Simulation summary

According to HSE06, orthorhombic Ga2SiO5 [Pnnm] has a calculated Eg of 5.41 eV.
At the G0W0 with spin-orbit coupling level, tetragonal CaBi2O4 [P42/mbc] shows a calculated Eg of 4.23 eV.
According to DD-r²SCANH, trigonal Al5Si4C4N5 [P3m1] has a calculated Eg of 1.56 eV.
According to BEEF-vdW, tetragonal Nb3Ir4Ga [I4/mmm] has a calculated Eg of 0.00 eV.
According to HSE06, hexagonal MgPt2O4(OH)F [P63/m] has a calculated Eg of 3.54 eV.
According to HSE06, tetragonal CdBeTe2 [I-42d] has a calculated Eg of 2.67 eV.
At the HSE06 level, KBiS2 [R-3m] shows a calculated Eg of 2.14 eV. In the lab, it shows an optical gap of 1.55 eV (at room temperature, by diffuse reflectance, on a powder).
According to r²SCANh, cubic Ag2Ru2O7 [Fd-3m] has a calculated Eg of 0.29 eV.